1. TiCoAgAl (P4mm, #99): vdW-DF-cx net moment 0.00 μB/atom
2. Cu3NbS2Te2 (Cmm2, #35): PET-OMat-S (machine-learned potential) energy of formation -0.30 eV/atom
3. LiY6Ag (P-6m2): RPBE density of states within about 0.2 eV of the Fermi level 1.619 states/eV per atom
4. TiNbCN (P4/mmm, #123): r2SCAN meta-GGA density of states within about 0.2 eV of the Fermi level 0.361 states/eV per atom, mean Fermi velocity 7.683 10⁵ m/s
5. face-centered cubic Tl: DFT (PBE) calculated band gap 0.00 eV; vs observed: Tl (hexagonal): band gap = 0 eV (metallic, no gap)
6. CoFe2Ni (Pmm2, #25): r2SCAN meta-GGA density of states within about 0.2 eV of the Fermi level 0.821 states/eV per atom, spin polarisation near the Fermi level -67.60 %, largest spin moment on one atom 2.862 μB
7. Pb4Zr2Sb2O13 (Imm2, #44): rSCAN hole mass (harmonic mean over directions) 0.964 m_e
8. VSe2, 2D sheet, on the lattice of NbSe2: DFT (PBE) largest spin moment on one atom 1.006 μB
9. ordered GaP0.5As0.5 (Cm, #8), +1.6% uniaxial strain along [001]: HSE06@PBE calculated band gap 1.69 eV; vs observed: unstrained GaP0.5As0.5 (alloy, F-43m): band gap = 2.0 eV (300 K)
10. RhPtAl2 (C2/m, #12): DFT (PBEsol) mean distance from the Pt site to its 12 nearest neighbours 2.740 Å
11. ordered HfS1.25Te0.5Se0.25, 2D sheet: DFT (PBE) mean distance to the nearest neighbour 2.613 Å, height between the outermost atoms 3.568 Å, lattice constant a 3.723 Å, lattice constant b 12.91 Å, mean distance from the Hf site to its 6 nearest neighbours 2.655 Å
12. Sc3C2Cl (P-3m1): DFT (PBEsol) bulk modulus 109 GPa